[PBEsol] orthorhombic BN2Sc [Pmn21], lattice parameters set to InBN2 values: theoretical Eg = 1.07 eV
[PBEsol+U] tetragonal Hf2O9Pb3Ti [P4/mmm]: theoretical Eg = 2.19 eV
[PET-OMat-S (machine-learned potential)] Sc2AlGaN4 [P3m1], -3.6% uniaxial strain along [1-100], other dimensions held: ΔE vs. the undeformed cell = 13.34 meV per atom, uniaxial stress (tension positive) = -9.262 GPa
[MACE-MPA-0 (machine-learned potential)] InBNAs [P3m1]: elastic modulus C44 = 16.08 GPa, ν (Hill average) = 0.341, polycrystalline longitudinal sound velocity = 4.352 km/s, transverse sound velocity vt of the polycrystalline aggregate = 2.137 km/s, θD^el = 286.0 K
[PBE] SnPbSi2Ge4 [Pm]: average DOS within approximately ±0.4 eV of the Fermi level = 0.095 states/eV per atom
[PBE] hexagonal C6Dy3Mn2 [P63/m]: V/N = 12.8 Å3/atom
[PBE] orthorhombic Cr2SnV [Ama2]: theoretical density = 7.690 g/cm^3, average distance from each atom to its closest neighbor = 2.480 Å, a = 4.360 Å, cell length b = 9.756 Å, unit cell dimension c = 5.556 Å, d_avg (Cr site to first-shell neighbours) = 2.709 Å
[PBE0] trigonal AsGaInSb [P3m1] (remark: doubtful: the run may have ended in a false, metastable or unconverged electronic or spin state): theoretical minimum direct energy gap = 0.603 eV
[PBEsol] monoclinic HfNi2Si3Ti2 [Pm]: E_form = -0.52 eV/atom
[GFN1-xTB (tight binding)] trigonal ordered W0.5Mo0.5S2 [P-3m1]: V/N = 17.3 Å3/atom
[PBE] orthorhombic HfN4NbTa2 [Cmmm], at 3 GPa: average DOS within approximately ±0.2 eV of the Fermi level = 0.380 states/eV per atom
[MACE-MPA-0 (machine-learned potential)] rhombohedral Al4HgNi [R-3m], under biaxial strain of -3% in the (0001) plane: V/N = 17.2 Å3/atom
[AM05] SnGeC12 [R3m]: V/N = 7.8 Å3/atom
[WC] SiGe2N4 [I-42d], -1% biaxial strain in the (001) plane: ΔE vs. the undeformed cell = 1.646 meV per atom, average in-plane stress (tensile positive) = -2.434 GPa
[PBEsol] orthorhombic Ga (elemental gallium) [Cmce], -2% strain applied along the [010] axis: first-shell Ga bond distance (max.) = 2.796 Å, mean lateral strain ε_lat = 0.631 %
[PBE] BaTi2ZrO6 [R32], at 6 GPa: total magnetic moment per atom = 0.16 Bohr magnetons per atom
[r2SCAN] vacancy-ordered double perovskite rubidium hexabromostannate(IV), under biaxial strain of -0.75% in the (001) plane (remark: doubtful): hole conductivity effective mass (directional harmonic mean) = 1.143 m₀
[LDA] TiPSe3 [R-3] (remark: doubtful: it includes the strain energy of another functional's geometry): E_form = -0.55 eV/atom
[PBEsol] NbTi5C2N2 [C2]: E_form = -1.18 eV/atom
[PBE] rhombohedral Cu3Pt2 [R-3m], under biaxial strain of +1% in the (11-20) plane: average DOS within approximately ±0.2 eV of the Fermi level = 0.488 states/eV per atom, ΔE vs. the undeformed cell = 1.902 meV per atom
[CHGNet 0.3.0 (machine-learned potential)] LaCuSTe [P21/c], +0.75% biaxial strain in the (010) plane: V/N = 24.1 Å3/atom; vs experiment: unstrained LaCuSTe (P21/c): volume = 23.46 Å³/atom (153 K, diffraction)
[PBEsol] rhombohedral N2NaNb [R-3m], under biaxial strain of +3% in the (0001) plane: V/N = 12.3 Å3/atom
[PBE] Y2Al3BN6 [P3m1], on the lattice of Sc2Al3BN6: average distance from each atom to its closest neighbor = 1.842 Å, mean Y-site bond distance (CN = 4) = 2.114 Å
[PBE] Cu3CTe [Amm2]: theoretical Eg = 0.00 eV
[PBEsol] tetragonal S5SeZn6 [P-4m2], +1.5% strain applied along the [110] axis: V/N = 19.8 Å3/atom
[PBEsol] CdBr2 (cadmium(II) bromide), 2D slab (remark: doubtful): hole conductivity effective mass (directional harmonic mean) = 0.839 m₀
[r2SCAN] rock-salt silver(I) bromide, under biaxial strain of +0.5% in the (111) plane: ΔE vs. the undeformed cell = 0.106 meV per atom, average in-plane stress (tensile positive) = 0.161 GPa
[LDA] hexagonal CN2NbW2 [P-6m2], +2.4% strain applied along the [0001] axis: V/N = 10.3 Å3/atom
[HSE06] cubic InN (indium(III) nitride) [F-43m]: theoretical minimum direct energy gap = 0.543 eV; vs experiment: band gap = 0.61 eV (zincblende, direct)
[MACE-MPA-0 (machine-learned potential)] AuCuSnBi [P2/m], +0.8% uniaxial strain along [010]: V/N = 22.9 Å3/atom
[PBE] CoNi3Si8 [C2/m], +2% uniaxial strain along [010]: V/N = 13.4 Å3/atom
[r2SCAN] cubic barium silicide [P4132]: bulk modulus B = 57 GPa; vs experiment: BaSi2 (Pnma): bulk modulus = 27.94 GPa (powder, high-pressure X-ray diffraction)